When Ga₄MgO₇ in C2/c is calculated with r2SCAN meta-GGA, the volume is 12.3 Å3/atom.

When PdZr₂As₃ in P-4m2 is calculated with PET-OMat-S (machine-learned potential), the volume is 19.2 Å3/atom.

Experiment gives NiSn (P63/mmc) a volume of 18.18 Å³/atom (diffraction). When NiSn in P63/mmc is calculated with HSE06 hybrid DFT, the volume is 16.9 Å3/atom.

When Al3AsSb2 in P3m1 (at 1 GPa) is calculated with PET-OMAD-S (machine-learned potential), the volume is 26.5 Å3/atom.

We ran DFT (PBEsol) on InHfSc₂C in P4/mmm and found that its volume is 18.0 Å3/atom.

When Cu₃Ir₂ in C2/m is calculated with OFR2, the volume is 12.8 Å3/atom.

When PdPt₂NiV₂ in Pmm2 is calculated with SevenNet-0 (machine-learned potential) (remark: doubtful: it relaxed to a cell whose proportions differ from the given one's by over 8%), the volume is 13.8 Å3/atom.

We ran mBEEF on Zn₂MgSSe₂ in I-4m2 and found that its volume is 23.1 Å3/atom.

We ran r2SCAN meta-GGA on Sn₅Se₆ in C2/m and found that its volume is 27.7 Å3/atom.

Experimentally, Ni5Sc (P6/mmm) has a volume of 12.34 Å³/atom (diffraction). When Ni₅Sc in Cmmm is calculated with HSE06 hybrid DFT (remark: doubtful), the volume is 12.3 Å3/atom.

We ran HSE06 hybrid DFT on Ga₂S₂Te in Cc and found that its volume is 26.4 Å3/atom.

We ran AM05 on ordered MgSi₀.₅Ge₀.₅P₂ in I-4 and found that its volume is 21.8 Å3/atom.

We ran r2SCAN+D3(BJ) on SrSc2O4 in Fd-3m and found that its volume is 14.0 Å3/atom.

We ran r2SCAN meta-GGA on ordered Cs₀.₅K₀.₅BeBr₃ in Cm (biaxially strained by +0.75% in the (100) plane) and found that its volume is 32.7 Å3/atom.

We ran DFT-LDA on AlCu₅ in F-43m and found that its volume is 11.9 Å3/atom.

In the lab, BiAuSr (P63/mmc) shows a volume of 28.80 Å³/atom (diffraction). When BiAuSr in I4₁md is calculated with r2SCAN meta-GGA, the volume is 31.0 Å3/atom.